DFT results

According to DFT-r2SCAN, Al2B2BaO7 in C2 has a calculated smallest direct band-gap energy E_g,dir of 5.14 eV. When Al2B2BaO7 (R32) is measured, the optical gap is 6.19 eV.
According to DFT-HSE06, Mg3UN4 in I4/mmm has a calculated E_gap of 2.7 eV.
According to DFT-HSE06, Li4GeO4 in Cmcm has a calculated smallest direct band-gap energy E_g,dir of 6.21 eV, a ρ of 3.19 g/cm^3 and an energy above the lowest-energy combination of other phases of -30 meV/atom.
At the DFT-HSE06 level, Na3OCl in Pm-3m shows a calculated E_gap of 3.5 eV.
At the DFT-PBEsol level, Fe2Ni3S2 in R-3m shows a formation enthalpy of 0.0 eV per atom.
At the DFT-PBE level, KNaCdTe2 in C2/m shows a formation enthalpy of -0.8 eV per atom.
At the DFT-r2SCAN level, HfOsSi in Amm2 shows a ρ of 14.10 g/cm^3, an energy above the lowest-energy combination of other phases of 12 meV/atom, a cohesive energy of the solid of 7.28 eV per atom and a D(E_F) of 0.31 per eV per atom.
According to PBEsol, quasi-harmonic to first order, Th3RuPt2Al3 in P-62m has a direction-averaged linear CTE at 300 K from PBEsol of 9.4 ppm/°C, an average α_L (PBEsol, 300–1000 K) of 9.9 ppm/°C, an average Grüneisen parameter at 300 K (PBEsol) of 1.80 and an isochoric thermal pressure coefficient at 300 K calculated with the PBEsol functional of 3.52 MPa/K.
According to DFT-r2SCAN, As2KO8Ta in R-3 has a ρ of 4.31 g/cm^3, an energy above the lowest-energy combination of other phases of 8 meV/atom and a cohesive energy of the solid of 5.09 eV per atom.
At the r2SCAN+U level, GeMnNiO4 in Imma shows a ρ of 5.61 g/cm^3 and an energy above the lowest-energy combination of other phases of 13 meV/atom.
At the r2SCAN+rVV10 level, CsPbSb in P-4m2 shows a formation enthalpy of -0.4 eV per atom.
According to DFT-PBE, PuNi3-type Ni3Y has a formation enthalpy of -0.4 eV per atom.
At the r2SCAN+rVV10 level, half-Heusler LuPdSb shows an average volume per atom of 22 Å^3/atom.
At the DFT-PBE level, Na2Pd in I4/mcm (non-spin-polarized) shows a ρ of 3.49 g/cm^3, a cohesive energy of the solid of 2.06 eV per atom and a D(E_F) of 0.30 per eV per atom.
At the DFT-PBE level, Cs2HfTe3 in C2/c shows an average volume per atom of 47 Å^3/atom.
According to r2SCAN+rVV10, Bi2ClO6Re in P-3m1 has a magnetic moment of 0.0 Bohr magnetons per atom.
At the DFT-r2SCAN level, BC3N3Sr2 in C2 shows a magnetic moment of 0.0 Bohr magnetons per atom.
According to DFT-r2SCAN, Al2O5Si in C2/c has a ρ of 3.99 g/cm^3, an energy above the lowest-energy combination of other phases of 85 meV/atom and a cohesive energy of the solid of 6.38 eV per atom. In the lab, Al2O5Si (andalusite, Pnnm) shows a density of 3.2 g/cm³ (293 K).
According to r2SCAN+rVV10, Te3Tl2 in C2/c has a magnetic moment of 0.0 Bohr magnetons per atom.
According to r2SCAN+U, Lu4MoO14V3 in R-3m has a maximum on-site magnetic moment of 1.09 Bohr magnetons, a saturation magnetisation μ_0M_s of 0.23 T and a magnetic energy difference ΔE = E_other − E_FM (lowest-energy other order) of 8 meV per magnetic atom.
At the DFT-HSE06 level, Tl2ThOF4 in Amm2 shows a calculated E_gap of 3.5 eV.
According to DFT-HSE06, spinel ZnGa2O4 in Fd-3m has a calculated E_gap of 4.4 eV.
According to r2SCAN+rVV10, Hf3N8Zr3 in R3 has a formation enthalpy of -1.9 eV per atom.
At the HSEsol level, InKMgSb2 in P2/m shows a magnetic moment of 0.0 Bohr magnetons per atom.
At the DFT-r2SCAN level, BrSZr in Pmmn shows a ρ of 4.40 g/cm^3, an energy above the lowest-energy combination of other phases of -3 meV/atom, a cohesive energy of the solid of 5.09 eV per atom and a D(E_F) of 0.36 per eV per atom.
According to PBEsol+DMFT at 600 K with a fixed double counting, paramagnetic, MoO6V2 in P42/mnm (double counting: fixed, kelvin: 600) has a DMFT spectral gap in the paramagnetic state of 0.0 eV, a correlation-induced mass enhancement calculated with DMFT of 2.6, a Sommerfeld parameter γ per f.u. in dynamical mean-field theory (DMFT) of 86.4 mJ/(mol K²), a largest long-time local moment (z component, paramagnetic DMFT) of 1.2 Bohr magnetons and a largest single-axis instantaneous local moment from dynamical mean-field theory of 1.82 Bohr magnetons.
According to DFT-HSE06, Cd3Se2Te2Zn in Pc has a calculated E_gap of 1.6 eV.
According to DFT-PBE, AgNbSe2 in P63/mmc has a ρ of 6.75 g/cm^3, an energy above the lowest-energy combination of other phases of 46 meV/atom, a cohesive energy of the solid of 4.29 eV per atom and a D(E_F) of 0.23 per eV per atom.
According to r2SCAN+rVV10, MgS3Sr2 in P-3m1 has an average volume per atom of 24 Å^3/atom.
According to r2SCAN+rVV10, monoclinic Gd2O3 has a modulus of rigidity of 63 GPa and a Young's modulus E of 165 GPa. As measured, it has a shear modulus of 58.8 GPa (polycrystal, room-temperature moduli extrapolated linearly to zero porosity) and a Young's modulus of 157 GPa (powder, sonic resonance).
At the a learned potential, on a structure that the potential relaxed and DFT didn't level, NaAgS2 in Cmc21 shows a V_MLIP (MLIP-relaxed geometry, not DFT-relaxed) of 20.94 Å^3/atom, an energy of formation ΔE_f from a machine-learned interatomic potential at the geometry optimized with that potential rather than DFT of -0.490 eV per atom and a MLP-predicted formation energy with respect to competing phases for a structure relaxed by the MLP only, without DFT of 81 meV/atom.
At the DFT-HSE06 level, I4Na2Pd in P4/mmm shows a calculated E_gap of 1.2 eV.